First-principles data

compound & symmetry & case & theory & result & measured \\
\hline
BiSCl & Pnma & - & GGA-PBE & calculated band gap E$_{g}$ 1.86 eV & band gap 1.89 eV (experimental value quoted from Springer Materials) \\
NaTl2IrF6 & Fm-3m & - & r²SCAN with spin-orbit coupling & r2SCAN VBM valley splitting 0.000 meV & - \\
SbB$_{3}$O$_{6}$ & P1 & - & GGA-PBE & net magnetization 0.00 μB/atom & - \\
WHBr$_{2}$ & Cmcm & - & r²SCAN+U+rVV10 & mean atomic volume 23.5 Å³ per atom & - \\
AgBiSnSe3 & P3m1 & - & r²SCAN+rVV10 & enthalpy of formation -0.36 eV per atom & - \\
VBC & Cmcm & - & r²SCAN & highest magnetic moment on any atom 0.52 μ_B; magnetization 0.00 T; magnitude of the spin polarisation of the Fermi-level density of states 0.0 %; ferromagnetic stabilization energy relative to the lowest competing magnetic order -7 meV per magnetic atom & - \\
Fe$_{5}$O$_{4}$(BO$_{3}$)$_{2}$ & P1 & - & r²SCAN+U & enthalpy of formation -1.86 eV per atom & - \\
NpPd$_{2}$Te & Fm-3m & - & r²SCAN+rVV10 & highest magnetic moment on any atom 3.64 μ_B; magnetization 0.00 T; magnitude of the spin polarisation of the Fermi-level density of states 0.0 % & - \\
ThRu$_{2}$Si$_{2}$ & P4/nmm & - & r²SCAN & mass density 9.45 g/cm3; energy relative to competing phases 139 meV per atom; cohesive energy 6.43 eV per atom; total density of states (TDOS) at E$_{F}$ 0.66 per eV per atom & - \\
RbFe$_{2}$As$_{2}$ & I4/mmm & - & r²SCAN & enthalpy of formation -0.40 eV per atom & - \\
MgAg$_{3}$Ga$_{2}$ & Immm & no spin & r²SCAN & calculated band gap E$_{g}$ 0.00 eV & - \\
Cs$_{2}$Hg$_{5}$Br$_{2}$Cl$_{10}$ & C2/m & - & r²SCAN+rVV10 & net magnetization 0.00 μB/atom & - \\